{"compound": "IrPd3Pt4P", "space_group": "Cmcm", "method": "DFT-PBEsol", "calculated density [g/cm3]": 16.79, "density of states at the Fermi energy [per eV per atom]": 0.87}
{"compound": "BaTa3Te3", "space_group": "P63/m", "method": "DFT-PBE", "theoretical VBM–CBM gap [eV]": 0.00}
{"compound": "GePSeS2", "space_group": "P21/c", "method": "r2SCAN+D4", "net spin moment [μ_B/atom]": 0.00}
{"compound": "RbPt4Si4", "space_group": "I4/m", "method": "DFT-r2SCAN", "solar absorptance αs (flat surface) [%]": 61, "plasmonic figure of merit −ε′/ε″ at 633 nm": 0.00, "reflectance at 633 nm [%]": 38, "light transmittance τv of a layer of thickness 10 nm under daylight illumination [%]": 35, "polarization contrast in reflectance at 633 nm [points]": 8, "mean imaginary relative permittivity ε″ due to interband transitions in the 800–2500 nm range": 3.5}
{"compound": "CaAlSiH", "space_group": "P4/nmm", "method": "DFT-PBEsol", "net spin moment [μ_B/atom]": 0.00}
{"compound": "defect chalcopyrite mercury gallium selenide", "method": "DFT-HSE06", "theoretical VBM–CBM gap [eV]": 1.90, "lab value": "band gap 1.95 eV (defect chalcopyrite, 298 K)"}
{"compound": "AlTa2N3", "space_group": "P63/mmc", "method": "DFT-r2SCAN", "cell volume per atom [Å^3/atom]": 9.9}
{"compound": "barium tantalum oxynitride", "space_group": "Pmc21", "method": "at 0 K, PBEsol", "largest component of the clamped Pockels tensor [pm/V]": 51.02, "maximum clamped electro-optic figure of merit n³r [pm/V]": 1170.1, "maximum clamped EO figure of merit n³r/εr (εr in the field direction) [pm/V]": 21.77}
{"compound": "NbVB4", "space_group": "Immm", "method": "DFT-PBEsol", "calculated density [g/cm3]": 6.12, "density of states at the Fermi energy [per eV per atom]": 0.42}
{"compound": "silver(I,III) oxide", "space_group": "I41/acd", "method": "DFT-r2SCAN", "E_form [eV per atom]": -0.12, "lab value": "AgO (P21/c): formation enthalpy -12 kJ/mol, or -0.063 eV per atom (at 298 K)"}
{"compound": "Ba3CaPt2", "space_group": "R3m", "method": "DFT-r2SCAN", "net spin moment [μ_B/atom]": 0.00}
{"compound": "NaZn4N3", "space_group": "P-3m1", "method": "DFT-r2SCAN", "net spin moment [μ_B/atom]": 0.00}
{"compound": "Li2SbBr4", "space_group": "I4/mmm", "method": "r2SCAN+rVV10, for the best-conducting or the mean polarisation", "lowest plasmon energy (best-conducting or mean polarization) [eV]": 2.62}
{"compound": "ZrMoP2", "space_group": "Imm2", "method": "DFT-r2SCAN", "E_form [eV per atom]": -1.02}
{"compound": "PtGa2Cl6", "space_group": "Fm-3m", "method": "rev-vdW-DF2", "calculated density [g/cm3]": 4.15, "E_compound − E_competing phases [meV per atom]": 319}
{"compound": "NaNbO2", "space_group": "P63/mmc", "method": "a calculation of effective masses (r2SCAN on HSE06's structure, without spin-orbit coupling)", "smallest principal value of the conduction-band effective mass tensor [mₑ]": 1.09, "largest principal value of the conduction-band effective mass tensor [mₑ]": 1.64, "electron density-of-states effective mass [mₑ]": 4.19, "energy separation to the next conduction band at the CBM [eV]": 0.37, "minimum CB to CB+1 separation ΔE_min around the CBM [eV]": 0.09, "⟨mh*⟩ [mₑ]": 0.72}